r2SCAN meta-GGA gives Al6PAs5 (R3, No. 146) a volume of 22.4 Å³/atom.
DFT (PBEsol) gives GdCuO2 (P63/mmc, No. 194) a volume of 15.7 Å³/atom.
vdW-DF3-opt1 gives Pt2Al3 (P-3m1, No. 164) a volume of 16.0 Å³/atom.
DFT (PBEsol) predicts that Ba3Ti2O7 (Imm2) (-2% biaxial strain in the (010) plane) has a volume of 13.7 Å³/atom.
In the lab, RhSn (P213) shows a volume of 16.92 Å³/atom (diffraction). DFT (PBEsol) predicts that RhSn (C2/m) has a volume of 17.1 Å³/atom.
DFT (PBEsol) gives Hf3NiO (Cmcm) a volume of 15.1 Å³/atom.
AM05 gives InGa3N3Sb (Cm, No. 8) (-2.4% (001) biaxial strain) a volume of 18.6 Å³/atom.
rev-vdW-DF2 gives Ge2Ga2Te5 (P-3m1, No. 164) (-1% (0001) biaxial strain) a volume of 26.9 Å³/atom.
PET-OMat-S (machine-learned potential) predicts that Co3Pd (P-6m2) has a volume of 12.1 Å³/atom.
BLYP predicts that L21 MnCo2Ge (-0.8% (001) biaxial strain) has a volume of 12.3 Å³/atom.
DFT (PBEsol) predicts that Ba2LuWO6 (P4/mmm, No. 123) (P4/mmm-ordered, unlike-pair fraction 67%) has a volume of 14.3 Å³/atom.
r2SCAN+rVV10 gives Ti3SbO2 (P-3m1, No. 164) a volume of 12.8 Å³/atom.